[HSE06] In3Al2P3Sb2 (Cm): calculated widest band gap in the vicinity of the Fermi level = 0.302 eV, calculated gap between the highest occupied and lowest unoccupied levels = 0.302 eV
[r2SCAN] Zn3Hg3Se4Te2 (Cm): mean atomic volume = 28.0 A^3/atom
[MACE-MPA-0 (machine-learned potential)] Sc2RhPd intermetallic (P4/mmm), Li substituting for Pd, 1-in-8 replacement: ΔE_sub = 1.72 eV
[HSE03+SOC] W2CoPt intermetallic (I4/mmm), (100) face, t_film = 7.5 Å: density of states within about 0.2 eV of the Fermi energy = 0.521 states/eV per atom
[HSE06] CoBa2B2O6 (C2/m) (remark: not the ground state): length of lattice vector a = 9.475 angstrom, unit cell dimension b = 5.250 angstrom, unit-cell edge length c = 6.328 angstrom, D_calc = 5.372 g/cm³, ⟨d_NN⟩ = 1.689 angstrom, conventional-cell β = 117.6 ° [lab value: a = 11.978, b = 5.326, c = 10.322 Å (single crystal, 296 K, single-crystal X-ray diffraction, on the paper's own axes)]
[PBEsol] PbCd2ZnSe4 (Cm), (010) surface, 4.2 Å film: surface energy σ = 0.21 J/m2
[PET-OMat-S (machine-learned potential)] ZrRuPdGa intermetallic (I-4m2): mean atomic volume = 16.1 A^3/atom
[LDA] wolframite-type scandium tantalate (P2/c): calculated widest band gap in the vicinity of the Fermi level = 3.974 eV, calculated gap between the highest occupied and lowest unoccupied levels = 3.974 eV
[r2SCAN] CrB-type tantalum monoboride, Nb substituting for Ta, 1-in-14 replacement: length of lattice vector a = 3.280 angstrom, unit cell dimension b = 8.694 angstrom, unit-cell edge length c = 3.154 angstrom, doped-site bond distance d_avg, averaged over the 7 nearest neighbours = 2.431 angstrom, per-atom volume change ΔV/V_0 = 0.115 %
[r2SCAN+rVV10] Ir4AlIn2Sn3 intermetallic (P2/m): formation energy per atom = -0.34 eV atom⁻¹
[vdW-DF-cx] IrAg2Zn5 intermetallic (C2/m), neutral N at an interstitial site, relative to the pure elements, supercell of 32 atoms (remark: doubtful: it includes the strain energy of another functional's geometry): formation enthalpy = 1.06 eV
[MACE-MPA-0 (machine-learned potential)] YInSe3 (yttrium indium selenide) (P21/m), (100) face, t_film = 13.9 Å: surface energy σ = 0.17 J/m2